Sm2NiGa9Ge2 (P4/nmm): theory against experiment

### Volume
| source | value | notes |
|---|---|---|
| r2SCAN | 18.56 Å³/atom | calculated |
| lab | 18.60 Å³/atom | 298 K, diffraction |